Computed values

Cs2CaClI3 (Immm), (010) surface, 12.1-Å-thick slab by r²SCAN+D3(BJ) => electron affinity 1.30 eV
InAlTe3 (P2_1/c), (010) surface, 12.2-Å-thick slab by HSE06 hybrid DFT => calculated smallest direct gap 1.601 eV
HfPd8Al2 (Immm), (010) surface, 10.3-Å-thick slab by HSE06 hybrid DFT => density of states within about 0.2 eV of the Fermi level 0.208 states/eV per atom
V4Mo5 (C2/m), (110) surface, 7.4 Å film by DFT (PBEsol) => work function 4.11 eV
YSc2Al (P4mm), (110) surface, 9.4 Å film by HSE06 hybrid DFT => density of states within about 0.2 eV of the Fermi level 0.709 states/eV per atom
NiAu4 (I4/m) by AM05 => density of states within about 0.2 eV of the Fermi level 0.505 states/eV per atom
SrPtGa3 (I4mm), (100) surface, 6.5 Å film by r²SCAN+SOC (remark: doubtful) => density of states within about 0.2 eV of the Fermi level 0.444 states/eV per atom
Ca2ZnNBi (P4/mmm) by PET-OMAD-S (machine-learned potential) => bulk modulus 66 GPa
Ca2FeIrO6 (C2/m), V(O)^{×} center (3-fold site), 40-atom cell, μ_i = μ_i(pure element) by DFT (PBEsol) (remark: not the ground state; doubtful) => defect formation energy 2.81 eV
LuLi4Ag (P6/mmm) by r²SCAN+D3(BJ)+SOC => density of states within about 0.4 eV of the Fermi level 0.541 states/eV per atom
Sc2AlN (P63/mmc) by HSE06 hybrid DFT => energy of formation -1.23 eV per atom
Nb2RuSi2 (C2/m), Si(Nb)^{×} center, 30-atom cell, μ_i = μ_i(pure element) by r2SCAN meta-GGA => defect formation energy 2.03 eV
ordered PtS0.5SeTe0.5 (Pm) by r2SCAN meta-GGA => density of states within about 0.4 eV of the Fermi level 0.231 states/eV per atom
Cs2MgI4 (I4/mmm) by HSE03 => mean electron mass 0.43 electron masses
HfSnO4 (Pnc2) by HSE06+BSE => refractive index at 589 nm with excitons 2.088
LiZrRhSn (F-43m), Co(Rh) center, 1 out of 8 by r2SCAN meta-GGA => substitution energy 1.51 eV
Fe3Ge (Pm-3m) by SCAN => density of states within about 0.4 eV of the Fermi level 0.482 states/eV per atom, spin polarisation near the Fermi level -1.47 %, largest spin moment on one atom 2.636 μB [lab value: ordered moment = 2.2 μB (for Fe, by magnetisation measurements)]
Fe2CuCo2Pt4 (C2/m) by GAM (remark: doubtful: it includes the strain energy of another functional's geometry) => energy of mixing from Fe3Co2Pt4 and Cu3Co2Pt4 in the C2/m structure 14.64 meV/atom
MgGa2SiN4 (I-42m), (100) surface, 11.4-Å-thick slab by HSE06 hybrid DFT (remark: doubtful: it includes the strain energy of another functional's geometry) => surface energy 3.49 J/m²
Hg3STe2 (C2), Se substituting for S, 11.1% Se by HSE06 hybrid DFT => calculated widest gap near the Fermi level 1.587 eV, calculated gap between filled and empty levels 1.587 eV
PuB2C (R-3m) by DFT-LDA (remark: doubtful: it includes the strain energy of another functional's geometry) => energy of formation -0.43 eV per atom
TaCo2 (Fd-3m), Sn(Co) center, 1 out of 16 by PBEsol+SOC => density of states within about 0.4 eV of the Fermi level 1.345 states/eV per atom, net spin moment of the cell 0.024 μB, largest spin moment on one atom 0.009 μB
Fe2IrRh6 (C2/m), (001) surface, 19.3-Å-thick slab by DFT-LDA (remark: doubtful: it includes the strain energy of another functional's geometry) => surface energy 2.87 J/m²
TaW3S5Se3 (Pm) by GFN1-xTB (tight binding) => density of states within about 0.4 eV of the Fermi level 0.338 states/eV per atom
Y2PtSi (Amm2), (010) surface, 7.9-Å-thick slab by rev-vdW-DF2 (remark: doubtful: it includes the strain energy of another functional's geometry) => surface energy 1.53 J/m²
Ni2AgAl3 (P4/mmm) by DFT-LDA => density of states within about 0.2 eV of the Fermi level 0.311 states/eV per atom
AgGaSSe (I2_12_12_1), Sb(Se) center, 10% Sb-doped by r²SCANh (remark: doubtful) => calculated widest gap near the Fermi level 0.848 eV [lab value: AgGaSSe (alloy, I-42d): band gap = 2.33 eV (nanostructure, UV-vis absorption edge extrapolation)]
RuPtNi2Al4 (P4mm), neutral Al vacancy (next to 6 Al, 4 Ni and 4 Pt), 32-atom cell by HSE06 hybrid DFT => density of states within about 0.4 eV of the Fermi level 0.251 states/eV per atom
CoAlGe (P4/nmm) by HSE06 hybrid DFT => calculated band gap 0.00 eV
SnCr2Te4 (I4_1/amd), Te(Cr)^{×} center, 28-atom cell, μ_i = μ_i(pure element) by AM05 (remark: doubtful: it includes the strain energy of another functional's geometry) => defect formation energy 0.70 eV
FeCo2 (C2/m) by HSE06 hybrid DFT => density of states within about 0.2 eV of the Fermi level 0.325 states/eV per atom, spin polarisation near the Fermi level -28.98 %, largest spin moment on one atom 3.140 μB
CaLa4N4 (I4/m), (100) surface, 8.2-Å-thick slab by v2-sregTM => calculated band gap 0.00 eV